DFT results

Q: What does HSE06 give for monoclinic In2Si2O7 (space group C2/m, monoclinic)?
A: The calculated smallest direct gap is 4.82 eV, the D_calc is 5.01 g/cm³ and the signed distance to the hull of all other phases (positive above) is -12 meV/atom.
In the lab, it shows a density of 5112 kg/m³.

Q: What does HSE06 give for rhombohedral CsLaSe2 (space group R-3m, rhombohedral)?
A: The calculated smallest direct gap is 3.28 eV.

Task: estimate the r²SCAN0 result for monoclinic LuMoO4 (space group P2/c, monoclinic).
Answer: calculated smallest direct gap 2.89 eV, D_calc 8.05 g/cm³ and signed distance to the hull of all other phases (positive above) -30 meV/atom

Q: What does HSE06 give for monoclinic Sr2HoSbO6 (space group P2_1/c, monoclinic) (remark: 4f levels left out)?
A: The calculated smallest direct gap is 5.79 eV.

Q: What does HSE06 give for tetragonal CdZn3S4 (space group I-42m, tetragonal)?
A: The calculated smallest direct gap is 2.94 eV.
Experimentally, Cd0.25Zn0.75S (alloy, P63mc) has a band gap of 3.2 eV (film, optical absorption).

Q: What does HSE06 give for orthorhombic Y3GaO6 (space group Cmc2_1, orthorhombic)?
A: The calculated smallest direct gap is 5.60 eV.
As measured, it has a band gap of 5.49 eV (powder, UV-visible absorption).

Q: What does HSE06 give for Ag2MgGeS4 (space group Pc)?
A: The calculated smallest direct gap is 2.60 eV, the calculated E_g (with SOC) is 2.59 eV, the D_calc is 4.04 g/cm³ and the signed distance to the hull of all other phases (positive above) is -18 meV/atom.

Task: estimate the HSE06 result for tetragonal KNa2VO4 (space group I-42m, tetragonal).
Answer: calculated smallest direct gap 5.55 eV